First-principles data

According to DFT-LDA, a sheet of alpha-GeSe [Pnma] (3 layers) has an ionisation energy of 4.79 eV. When GeSe (orthorhombic layered, Pnma) is measured, the ionisation energy is 5.48 eV (XPS). At the DFT (PBEsol) level, a (100) film of AlMnY (ca. 10 Å thick, in the ordered crystal's own setting, outermost Al sites occupied by Pb) shows a work function Φ of 3.70 eV. At the PET-OMat-S (machine-learned potential) level, a neutral potassium-on-bismuth antisite in C15 Bi2K (24-atom supercell, Bi-rich conditions) shows a formation enthalpy of 1.00 eV. According to EAM (force field), L10 NiFe [P4/mmm] has a volume per atom of 10.3 A^3/atom. As measured, it has a volume of 11.49 Å³/atom (diffraction). At the DFT (PBEsol) level, N substituting for O (next to 2 Ru and 1 W) in WRuO4 [Cmmm] (under -2% of biaxial strain in the (010) plane ({110} on the underlying tetragonal axes), 25% N) (remark: doubtful: the average over energy may be far from the value at the Fermi level itself, and can even change the other way) shows an electronic density of states near the Fermi level (within about 0.4 eV) of 0.462 states/eV per atom. At the DFT-LDA level, the (110) surface plane of inverse Heusler RuMn2Si [F-43m] (4.1 Å thick layer) shows a theoretical band gap of 0.00 eV. At the SCAN level, nitrogen at the oxygen position (next to 3 Mg and 2 Zn) in ZnMgO2 [P-6m2] (25% N doping) shows a net magnetic moment of the simulation cell (spin only) of 1 μ_B and a largest single-site spin moment (m_max) of 0.211 μ_B. According to DFT-LDA, a sheet of GaCuI4 [C2/m] (3L) has a work function Φ of 5.11 eV.